formula & space group & theory & result & lab value \\
\hline
Mg2TiGeO6 & R3, rhombohedral & hybrid DFT (HSE06) & computed smallest valence-to-conduction band separation at the same k-point 5.08 eV; bandgap calculated with spin–orbit coupling (SOC) 5.02 eV & - \\
BaSrAu4O8 & I-4, tetragonal & hybrid DFT (HSE06) & computed smallest valence-to-conduction band separation at the same k-point 3.18 eV; bandgap calculated with spin–orbit coupling (SOC) 3.06 eV & - \\
SrNiO3 & Pnma, orthorhombic & hybrid DFT (HSE06) & computed smallest valence-to-conduction band separation at the same k-point 3.30 eV & - \\
Cs2ScCuP2 & P-4m2, tetragonal & hybrid DFT (HSE06) & computed smallest valence-to-conduction band separation at the same k-point 1.76 eV; bandgap calculated with spin–orbit coupling (SOC) 1.75 eV & - \\
KSrY(BO3)2 & R3m, rhombohedral & hybrid DFT (HSE06) & computed smallest valence-to-conduction band separation at the same k-point 5.38 eV; ρ 3.82 g/cm^3; energy above the convex hull of competing phases 16 meV/atom & - \\
GaAlSeS & R3m, rhombohedral & hybrid DFT (HSE06) & computed smallest valence-to-conduction band separation at the same k-point 2.97 eV; bandgap calculated with spin–orbit coupling (SOC) 2.21 eV & - \\
Ba2SiTe4 & P21/m, monoclinic & hybrid DFT (HSE06) & computed smallest valence-to-conduction band separation at the same k-point 1.82 eV; bandgap calculated with spin–orbit coupling (SOC) 1.60 eV & - \\
BaOsF6 & R-3, rhombohedral & hybrid DFT (HSE06) & computed smallest valence-to-conduction band separation at the same k-point 2.29 eV; bandgap calculated with spin–orbit coupling (SOC) 1.96 eV & - \\
PdGaF7 & Cmcm, orthorhombic & r²SCAN+rVV10 & computed smallest valence-to-conduction band separation at the same k-point 1.09 eV & - \\
Ba2YF7 & C2/c, monoclinic & hybrid DFT (HSE06) & computed smallest valence-to-conduction band separation at the same k-point 9.26 eV; bandgap calculated with spin–orbit coupling (SOC) 9.21 eV & - \\
CsRbSn2P2 & Pmc21, orthorhombic & hybrid DFT (HSE06) & computed smallest valence-to-conduction band separation at the same k-point 1.03 eV; bandgap calculated with spin–orbit coupling (SOC) 0.79 eV & - \\
orthorhombic Sc2W3O12 & - & hybrid DFT (HSE06) & computed smallest valence-to-conduction band separation at the same k-point 5.85 eV; ρ 4.37 g/cm^3; energy above the convex hull of competing phases -56 meV/atom & density 4.49 g/cm³ \\
Ac2FeAlO6 & R-3 & hybrid DFT (HSE06) & computed smallest valence-to-conduction band separation at the same k-point 3.61 eV; ρ 8.79 g/cm^3; energy above the convex hull of competing phases 15 meV/atom & - \\
Ba3ScHfZrO8F & Imma & hybrid DFT (HSE06) & computed smallest valence-to-conduction band separation at the same k-point 5.07 eV; ρ 6.62 g/cm^3; energy above the convex hull of competing phases 9 meV/atom & - \\
TlPt2S3 & P-3m1 & hybrid DFT (HSE06) & computed smallest valence-to-conduction band separation at the same k-point 1.34 eV & - \\
Ag2Se & P21/c, monoclinic & hybrid DFT (HSE06) & computed smallest valence-to-conduction band separation at the same k-point 0.81 eV & Ag2Se (P212121): band gap 0.15 eV \\